Simulation summary

BaPtPb in No. 198 / WC (remark: doubtful: the average over energy may be far from the value at the Fermi level itself, and can even change the other way) / electronic density of states near the Fermi level (within about 0.4 eV) 0.412 states/eV per atom
MnFePtNi in No. 47 / DFT-PBEsol / electronic density of states near the Fermi level (within about 0.4 eV) 0.901 states/eV per atom / maximum spin magnetic moment on a single atom 3.013 Bohr magnetons
Ge5Si3C6 in No. 8 / GFN1-xTB (tight binding) / electronic density of states near the Fermi level (within about 0.4 eV) 0.121 states/eV per atom
Ba3Bi2O7 in No. 139, (001)-plane biaxial strain: +1% / WC / electronic density of states near the Fermi level (within about 0.4 eV) 0.147 states/eV per atom
Mn3Sn2 in No. 62, (001)-plane biaxial strain: -2.25% / HSE12 / electronic density of states near the Fermi level (within about 0.4 eV) 0.289 states/eV per atom / spin polarization P close to the Fermi level -3.28 % / maximum spin magnetic moment on a single atom 4.411 Bohr magnetons [observed: unstrained Mn3Sn2 (Pnma): ordered moment = 3 μB (powder, for Mn, neutron diffraction at low temperature)]
Ti8V3CrIr4 in No. 221 / OFR2 / electronic density of states near the Fermi level (within about 0.4 eV) 0.723 states/eV per atom / spin polarization P close to the Fermi level -57.86 % / maximum spin magnetic moment on a single atom 1.752 Bohr magnetons
Zr2FeAl3 in R-3m, spins tetrahedral / DFT (LDA) / electronic density of states near the Fermi level (within about 0.4 eV) 1.000 states/eV per atom / maximum spin magnetic moment on a single atom 1.022 Bohr magnetons
TaSn3S8 in No. 164, (0001)-plane biaxial strain: -1% / OFR2 / electronic density of states near the Fermi level (within about 0.4 eV) 0.170 states/eV per atom
Nb2MoO6 in No. 162, P-31m configuration, 33% heteroatomic pairs / DFT-r2SCAN / electronic density of states near the Fermi level (within about 0.4 eV) 0.370 states/eV per atom / E − E(P-31m order, 67% unlike pairs) -110.8 meV/atom
Y2Zn17 in No. 166, (0001)-plane biaxial strain: -1.2% / DFT-r2SCAN / electronic density of states near the Fermi level (within about 0.4 eV) 0.220 states/eV per atom / strain energy Es 3.406 meV/atom / mean biaxial stress (tension positive) -2.696 GPa
Mn16PbGe in No. 12 / DFT (LDA) / electronic density of states near the Fermi level (within about 0.4 eV) 1.243 states/eV per atom
MgY2Ni9 in R3m / DFT-HSE06 / electronic density of states near the Fermi level (within about 0.4 eV) 0.267 states/eV per atom / spin polarization P close to the Fermi level 5.18 % / maximum spin magnetic moment on a single atom 0.678 Bohr magnetons
WNbCN in No. 123, with the lattice vectors of CrNbCN / DFT-PBEsol / electronic density of states near the Fermi level (within about 0.4 eV) 0.472 states/eV per atom
SrCaCu4O6 in No. 25 / DFT-PBEsol / electronic density of states near the Fermi level (within about 0.4 eV) 0.293 states/eV per atom
SrMg2Ir4Si4 in No. 121, [100] axis strained uniaxially by -2% / SCAN / electronic density of states near the Fermi level (within about 0.4 eV) 0.385 states/eV per atom
Zr3Co4Si4 in No. 71, (001)-plane biaxial strain: -1.6% / DFT-PBEsol / electronic density of states near the Fermi level (within about 0.4 eV) 0.673 states/eV per atom / strain energy Es 8.843 meV/atom / mean biaxial stress (tension positive) -6.620 GPa
Ca3Sc2O7 in No. 139, with the lattice vectors of Ba3Sc2O7 / SCAN+rVV10 (remark: doubtful: the average over energy may be far from the value at the Fermi level itself, and can even change the other way) / electronic density of states near the Fermi level (within about 0.4 eV) 0.943 states/eV per atom
Zr2IrCo in No. 166, applied [110]–[001] shear of +1.5% / DFT-r2SCAN / electronic density of states near the Fermi level (within about 0.4 eV) 0.492 states/eV per atom / maximum spin magnetic moment on a single atom 1.602 Bohr magnetons
CoNiAlSi2 in No. 11 / DFT (LDA) / electronic density of states near the Fermi level (within about 0.4 eV) 0.241 states/eV per atom
Co3GaAl2 in I4/mmm, I4/mmm order with 67% unlike pairs / SCAN / electronic density of states near the Fermi level (within about 0.4 eV) 0.494 states/eV per atom
Bi5GeS5 in No. 12 / DFT (LDA) / electronic density of states near the Fermi level (within about 0.4 eV) 0.358 states/eV per atom
ZrPdCuIn in No. 129 / DFT-PBEsol / electronic density of states near the Fermi level (within about 0.4 eV) 0.380 states/eV per atom
Ta3ReS8 in No. 187 / TPSS / electronic density of states near the Fermi level (within about 0.4 eV) 0.598 states/eV per atom
CrZn12 in No. 204 / r2SCAN+rVV10 (remark: not the ground state) / electronic density of states near the Fermi level (within about 0.4 eV) 0.339 states/eV per atom / spin polarization P close to the Fermi level 2.79 % / maximum spin magnetic moment on a single atom 3.347 Bohr magnetons
Co2Pt2Ni3Al7 in P4/mmm / DFT-r2SCAN / electronic density of states near the Fermi level (within about 0.4 eV) 0.431 states/eV per atom
Hf2S2SeTe in No. 11, with the lattice vectors of Pt2S2SeTe / AM05 / electronic density of states near the Fermi level (within about 0.4 eV) 0.387 states/eV per atom
MnFe4Pt3 in No. 6, (001)-plane biaxial strain: +2% / DFT-PBEsol / electronic density of states near the Fermi level (within about 0.4 eV) 1.006 states/eV per atom / maximum spin magnetic moment on a single atom 2.921 Bohr magnetons / strain energy Es 10.93 meV/atom / mean biaxial stress (tension positive) 6.598 GPa
Cr3Ir13 in No. 38 / DFT-r2SCAN / electronic density of states near the Fermi level (within about 0.4 eV) 0.850 states/eV per atom / spin polarization P close to the Fermi level 12.71 % / maximum spin magnetic moment on a single atom 2.485 Bohr magnetons
BaTa4O6 in No. 123 / DFT-PBEsol / electronic density of states near the Fermi level (within about 0.4 eV) 0.208 states/eV per atom / G_VRH 132.3 GPa / Hill-averaged Young's modulus 330.9 GPa / elastic constant C11 504.7 GPa / elastic constant C12 105.2 GPa / elastic constant C13 114.1 GPa
Ni7PdAl4 in No. 6 / DFT-r2SCAN / electronic density of states near the Fermi level (within about 0.4 eV) 0.574 states/eV per atom
WRuIr2O8 in Cmm2, +3% uniaxial strain along [100] / DFT-PBEsol / electronic density of states near the Fermi level (within about 0.4 eV) 0.495 states/eV per atom
HfMo3Se2Te6 in No. 156 / LAK / electronic density of states near the Fermi level (within about 0.4 eV) 0.205 states/eV per atom